{"formula": "zincblende indium arsenide", "xc": "SCAN", "isotropic shear modulus μ (Hill approximation) [GPa]": 26.09, "Young's modulus E in the Hill approximation [GPa]": 68.11, "stiffness matrix element C11 [GPa]": 79.77, "stiffness matrix element C12 [GPa]": 47.46, "stiffness matrix element C44 [GPa]": 35.98, "Poisson's ratio νH in the Hill approximation": 0.305, "measured": "shear modulus 28 GPa, Young's modulus 74 GPa, C11 83.3 GPa (cubic, 298 K), C12 46.4 GPa (cubic), C44 39 GPa, Poisson's ratio 0.3"}
{"formula": "LiZnPSe4", "sg": "I-4", "xc": "PET-MAD-S 1.6 (machine-learned potential)", "isotropic shear modulus μ (Hill approximation) [GPa]": 15.54, "Young's modulus E in the Hill approximation [GPa]": 39.34, "stiffness matrix element C11 [GPa]": 46.22, "stiffness matrix element C12 [GPa]": 12.42, "stiffness matrix element C13 [GPa]": 23.75, "stiffness matrix element C33 [GPa]": 40.82}